As measured, Ta2O5 (Pmmm) has a volume of 12.73 Å³/atom (diffraction). At the MACE-MPA-0+D3(BJ) (machine-learned potential) level, Ta2O5 in Cmmm, orthorhombic shows a volume of 14 Å³/atom.
According to GGA-PBEsol, TaAs2 in C2/m, monoclinic has a volume of 18 Å³/atom.
At the GGA-PBEsol level, Ba4BiSb in I4mm, tetragonal shows a volume of 42 Å³/atom.
At the GFN1-xTB (tight binding) level, NbMo2WSe8 in Pmm2, orthorhombic shows a volume of 19 Å³/atom.